Crystal	Space group	System	Functional	Result	measured
cubic Os₂HfGe	Fm-3m, No. 225	-	HSE06 hybrid DFT	calculated E_gap 0.0 eV	-
tetragonal MgMn₄Al₈	I4/mmm, No. 139	-	r2SCAN meta-GGA	mean atomic volume 15 A^3/atom	-
Cs₂LiCeBr₆ elpasolite	-	-	r2SCAN meta-GGA	max. atomic moment 1.01 Bohr magnetons; spontaneous magnetization 0.03 T; energy gain of the FM state over the most stable alternative spin configuration 0.0 meV per magnetic atom	-
LuScFe3Co	P63mc	-	r2SCAN meta-GGA	mean atomic volume 15 A^3/atom	-
trigonal Zr₂O₃Se	P-3m1, No. 164	-	r2SCAN meta-GGA	calculated E_gap 1.7 eV	-
monoclinic lithium iron(III) pyrophosphate	C2, No. 5	element: Li	the removal of an element (r2SCAN+U, with a rival that only a learned potential relaxed), in part estimated by learned potentials	E_hull of the fully Li-depleted phase (that phase excluded from the hull) 107 meV/atom; E_hull after complete Li extraction 107 meV/atom	-
tetragonal La₂ZnSb₄	P-4m2, No. 115	-	r2SCAN meta-GGA	formation energy -0.9 eV/atom	-
tetragonal ordered Mg₀.₅Zn₀.₅Pt	I4/mmm, No. 139	-	r2SCAN meta-GGA	shear modulus G 68 GPa; elastic modulus 179 GPa	-
monoclinic zirconium nitride fluoride	P2₁/c, No. 14	-	r2SCAN meta-GGA	crystal density 5.43 g/cm3; energy above the convex hull of competing phases -100 meV/atom; cohesive energy 6.62 eV/atom	-
tetragonal RhPd₂Zn₃	P4/mmm, No. 123	ISPIN = 1	r2SCAN meta-GGA	shear modulus G 60 GPa; elastic modulus 161 GPa	-
γ-molybdenum ditelluride	-	-	r2SCAN+rVV10	mean atomic volume 26 A^3/atom	MoTe2 (P63/mmc): volume 24.96 Å³/atom (diffraction)
(S4)(AsF6)2	C2/m	-	HSE06 hybrid DFT	calculated minimum vertical gap between the valence and conduction bands 3.57 eV	-
tetragonal LiCa₂GdS₄	I4/mmm, No. 139	-	r2SCAN meta-GGA	mean atomic volume 22 A^3/atom	-
monoclinic V₃Tc₂F₁₅	Cm, No. 8	-	r2SCAN+U	crystal density 3.44 g/cm3; energy above the convex hull of competing phases 27 meV/atom; density of states at the Fermi level 0.13 per eV per atom	-
hexagonal bismuth telluride chloride	P6₃mc, No. 186	-	DD-RSH-CAM with spin-orbit coupling	calculated smallest vertical gap relative to the band gap E_g, both from DD-RSH-CAM 0.04 eV	-
tetragonal LiMnTe₂	I-42d, No. 122	-	r2SCAN meta-GGA	mean atomic volume 30 A^3/atom	-
cubic Sc₂V₂O₇	Fd-3m, No. 227	-	r2SCAN+U	crystal density 4.43 g/cm3; energy above the convex hull of competing phases 56 meV/atom	-
hexagonal potassium beryllium phosphate	P6₃, No. 173	-	r2SCAN meta-GGA	crystal density 2.76 g/cm3; energy above the convex hull of competing phases 12 meV/atom; cohesive energy 5.46 eV/atom	-
orthorhombic LiTaN₂	Pnma, No. 62	-	HSE06 hybrid DFT	calculated E_gap 1.2 eV	-
cubic Cs₂NaLuF₆	Fm-3m, No. 225	-	r2SCAN0	formation energy -3.7 eV/atom	-
Rb3CuAg2Sb2	C2/m	-	r2SCAN meta-GGA	mean atomic volume 33 A^3/atom	-
Pd3Pt3Sn2Si	P-62m	-	r2SCAN meta-GGA	bulk modulus K 176 GPa	-
hexagonal NaSbSe₂	P6₃/mmc, No. 194	-	r2SCAN+rVV10	net magnetic moment μ 0.0 μ_B/atom	-
URe2C2	P-3m1	-	r2SCAN meta-GGA	net magnetic moment μ 0.0 μ_B/atom	-
monoclinic FeBrCl₂	C2/c, No. 15	-	r2SCAN+U+rVV10	formation energy -0.8 eV/atom	-
tetragonal rubidium tetrafluoroborate	P4₂/nmc, No. 137	-	HSE06 hybrid DFT	calculated E_gap 10.1 eV	-
hexagonal Hf₃Ni₃Zn₃H₂	P-62m, No. 189	-	r2SCAN meta-GGA	mean atomic volume 13 A^3/atom	-
tetragonal Tl₂TiOBr₄	P4mm, No. 99	-	r2SCAN+rVV10	crystal density 5.74 g/cm3; energy above the convex hull of competing phases 52 meV/atom; cohesive energy 3.80 eV/atom	-
monoclinic V₃O₃F₂	C2/c, No. 15	-	r2SCAN+U	formation energy -2.7 eV/atom	-
monoclinic ordered Hf₀.₅Zr₀.₅O₂	P2₁, No. 4	-	HSE06 hybrid DFT	net magnetic moment μ 0.0 μ_B/atom	-
NaCrCl3	Cc	-	r2SCAN+rVV10	max. atomic moment 3.44 Bohr magnetons; spontaneous magnetization 0.42 T; energy gain of the FM state over the most stable alternative spin configuration 11 meV per magnetic atom	-
FeCrO3	R-3	-	r2SCAN+rVV10	crystal density 5.30 g/cm3; energy above the convex hull of competing phases 11 meV/atom; cohesive energy 5.54 eV/atom	FeCrO3 (R-3c): density 5 g/cm³